Task: estimate the PET-OMat-S (machine-learned potential) result for CuPtSn2 [P-3m1] (remark: without LO-TO splitting).
Answer: highest Γ-point phonon frequency 217 cm^-1

Q: What does GGA-PBE give for BiGeSbSe4 [I-4m2]?
A: The formation energy per atom is -0.2 eV atom⁻¹.

Task: estimate the GGA-PBE result for BaMgTe4 [P21/c] (on the lattice of CaMgTe4).
Answer: mean NN distance 2.851 Å and average Ba-site bond length (6 nearest neighbors) 3.358 Å

Task: estimate the GGA-PBE result for Al2NbRu4Ti [P4/mmm].
Answer: atomic volume 14 Å³/atom

In the lab, BrTl (Pm-3m) shows an electron mass of 0.52 m_e (polaron mass, cyclotron resonance).
Task: estimate the GGA-PBEsol result for B2 BrTl.
Answer: electron effective mass m* 0.17 m_e

Experiment gives Co2MnGa (Fm-3m) a formation enthalpy of -120 kJ/mol (powder, 298 K, high-temperature direct synthesis calorimetry).
Task: estimate the MACE-MPA-0 (machine-learned potential) result for Heusler Co2MnGa [Fm-3m].
Answer: formation energy per atom -0.3 eV atom⁻¹

Q: What does GGA-PBEsol give for LiNiOS [R3m] (at 16 GPa)?
A: The atomic volume is 10 Å³/atom.

Task: estimate the AM05 result for AlBa2O6Ta [P4/mmm].
Answer: atomic volume 13 Å³/atom

Task: estimate the r²SCAN result for AsMgO6V [Cm] (P = 1.5 GPa).
Answer: calculated energy gap 2.6 eV

Q: What does r²SCAN give for CsLiO4Te [I-4]?
A: The atomic volume is 20 Å³/atom.

Q: What does GGA-PBE give for Pb3Si5 [Amm2] (fixed Sn3Si5 cell)?
A: The calculated energy gap is 0.0 eV.

Q: What does WC give for A15 GaMo3 [Pm-3n] (P = 3 GPa)?
A: The average DOS within approximately ±0.2 eV of the Fermi level is 0.462 states/eV per atom.

When C (diamond, Fd-3m) is measured, the hole mass is 0.75 m_e (298 K).
Q: What does GGA-PBEsol give for hexagonal diamond (C)?
A: The orientationally averaged effective hole mass (harmonic average) is 0.456 m_e.

Experimentally, Al2Se4Zn (I-4) has a band gap of 3.5 eV (single crystal, 298 K).
Task: estimate the GGA-PBE result for spinel Al2Se4Zn.
Answer: calculated minimum direct band gap 1.432 eV

Q: What does PET-OMat-S (machine-learned potential) give for GaAlN2 [P3m1]?
A: The formation energy per atom is -1.0 eV atom⁻¹.

In experiments on PbSe (Fm-3m), the volume is 28.71 Å³/atom (diffraction).
Task: estimate the LDA result for B1 PbSe.
Answer: atomic volume 27 Å³/atom

Q: What does GGA-PBE give for TaNbP2 [Imm2] (remark: without LO-TO splitting)?
A: The highest Γ-point phonon frequency is 392 cm^-1.

Q: What does PET-OMat-S+D3(BJ) (machine-learned potential) give for MgSe2Zn [P63mc] (+3.6% biaxial strain in (0001), no Poisson relaxation)?
A: The strain energy E_s is 22.95 meV per atom and the mean in-plane stress σ_∥ (positive = tensile) is 3.884 GPa.

Experimentally, ZrGa2 (Cmmm) has a volume of 17.69 Å³/atom (diffraction).
Task: estimate the PET-OMAD-S (machine-learned potential) result for ZrGa2 [Fddd].
Answer: atomic volume 18 Å³/atom

Q: What does r²SCAN give for HfSi4Ti2V [Pmm2] (P = 4 GPa)?
A: The average DOS within approximately ±0.2 eV of the Fermi level is 0.465 states/eV per atom.

Q: What does GGA-PBEsol give for Ge4PbSi3 [P3m1]?
A: The atomic volume is 24 Å³/atom.

Task: estimate the GGA-PBE result for Hg2Pb2SeTe3 [Cm] (remark: doubtful).
Answer: orientationally averaged effective hole mass (harmonic average) 0.177 m_e

Experimentally, BP (F-43m) has a band gap of 2.0 eV (300 K).
Task: estimate the r²SCAN result for wurtzite BP.
Answer: calculated energy gap 1.2 eV

Q: What does GGA-PBEsol give for MgO2Zn [R3m] (-0.8% (0001) biaxial strain)?
A: The static relative permittivity is 7.

Q: What does GGA-PBE give for GaO7PSr3 [P63mc] (fixed Ba3GaPO7 cell)?
A: The electron effective mass m* is 0.45 m_e.

Task: estimate the WC result for BFe [Cmcm] (remark: doubtful: it includes the strain energy of another functional's geometry).
Answer: ΔE relative to Pnma 2.42 meV per atom

Experiment gives HfO2 (monoclinic, P21/c) a formation enthalpy of -1140 kJ/mol, or -3.93 eV/atom (298 K).
Task: estimate the GGA-PBEsol result for HfO2 [P6222].
Answer: formation energy per atom -3.3 eV atom⁻¹

Q: What does GGA-PBEsol give for a sheet of InSbTe3 (+3.2% biaxial strain in its plane)?
A: The calculated minimum direct band gap is 0.998 eV.

Task: estimate the r²SCAN result for Al2C3Ti5 MAX phase (+3% (0001) biaxial strain).
Answer: average DOS within approximately ±0.2 eV of the Fermi level 0.277 states/eV per atom

Task: estimate the LAK result for a freestanding sheet of SnTe2Zn (under an in-plane biaxial strain of +1.5%).
Answer: orientationally averaged effective hole mass (harmonic average) 0.907 m_e, strain energy E_s 4.255 meV per atom and average in-plane stress (tensile positive) 1.014 N/m

Q: What does HSE give for FeO6Pb2Ta [Fm-3m] (opposite spins on successive (111) layers)?
A: The magnetic moment per atom is 0.0 μ_B/atom.

Task: estimate the LDA result for AlGa2N4Sb [Pm].
Answer: ρ 5.873 g/cm³, mean NN distance 1.932 Å, a 5.444 Å, unit cell dimension b 3.155 Å, c 5.683 Å and lattice parameter β (conventional cell) 94.45 degrees